Simulation summary

| Crystal | Symmetry | Theory | Cell volume per atom [Å³ per atom] | expt. |
|---|---|---|---|---|
| SnZrS4 | C2/m, monoclinic | r2SCAN+rVV10 | 24.8 | - |
| VTi3N4 | Pm-3m, cubic | DFT-r2SCAN | 9.4 | - |
| Be2Co2Sc | I4/mmm, tetragonal | DFT-PBEsol | 11.6 | - |
| ZnSnSe2 | Pmn21 | r2SCAN+rVV10 | 24.9 | - |
| Y2CrZrO6 | P21/c | DFT-r2SCAN | 12.4 | - |
| WMgLaNaO6 | Pc, monoclinic | DFT-r2SCAN | 12.0 | WMgLaNaO6 (C2/m): volume = 12.05 Å³/atom (diffraction) |
| hexagonal ReB2 | P63/mmc, hexagonal | DFT-PBEsol | 9.0 | volume = 9.08 Å³/atom (diffraction) |
| ZrRh4Ir | P4/mmm | DFT-r2SCAN | 14.8 | - |
| O2Al2F8 | P21, monoclinic | r2SCAN+rVV10 | 11.3 | - |
| AlPO4 | Pnma | DFT-r2SCAN | 10.1 | AlPO4 (P3221): volume = 12.88 Å³/atom (298 K, diffraction) |
| SrO | P63/mmc | DFT-r2SCAN | 20.3 | SrO (Fm-3m): volume = 17.19 Å³/atom (298 K, diffraction) |
| MoBeSiO6 | P1, triclinic | DFT-r2SCAN | 12.7 | - |
| Cu2CdMnIn2O6 | Pm | r2SCAN+U | 14.1 | - |
| Ta2MnMgSe6 | P1, triclinic | r2SCAN+rVV10 | 21.9 | - |
| Sn2Ge | R3m | DFT-r2SCAN | 30.9 | - |
| hexagonal NiCoP | P-62m, hexagonal | DFT-r2SCAN | 10.6 | - |